First-principles data

formula	symmetry	method	remark	calculated energy band gap [eV]	experimental value
Ba2ThO4	Pbam	HSE06 hybrid DFT	-	4.5	-
Nd2CdO2Se2	P42/nmc	HSE06 hybrid DFT	4f levels left out	3.0	-
monoclinic Sn2O3	#14	HSE06 hybrid DFT	-	2.6	-
V6O13	C2/m	r2SCAN+U	-	0.0	V6O13 (phase not stated): band gap 0.12 eV (100 K, insulating phase, approximate, angle-integrated photoemission gap, soft X-ray photoemission)
orthorhombic CsLaZnTe3	#63	evGW0	-	2.9	band gap 2.12 eV (orthorhombic, approximate)
monoclinic Sr4SnN4	#14	DD-r2SCANH with spin-orbit coupling	-	2.1	-
orthorhombic Rb2Pd3Se4	#70	HSE06 hybrid DFT	-	1.6	-
orthorhombic Al4SiC4	#62	TASK	-	1.9	Al4SiC4 (hexagonal wurtzite-type Al4SiC4, P63mc): band gap 2.5 eV (phase modulated spectroscopic ellipsometry)
monoclinic Mg2Ge3O8	#12	G0W0 with spin-orbit coupling	-	6.3	-
antiperovskite Y3TlC	-	r2SCAN meta-GGA	-	0.0	-
PbTbCuSe3	Pnma	r2SCAN meta-GGA	4f levels left out	1.5	-
orthorhombic Sm3Mg4Ga4	#71	r2SCAN meta-GGA	4f levels left out	0.0	-
monoclinic Tb5SnTe5	#8	r2SCAN+rVV10	4f levels left out	0.0	-
Ga2S3	P-3m1	HSE06+D3	-	0.9	Ga2S3 (Cc): band gap 2.8 eV
rhombohedral MgCdTeSe	#160	HSE06 hybrid DFT	-	1.8	-
monoclinic Sm2(CN2)3	#12	HSE06 hybrid DFT	4f levels left out	3.6	-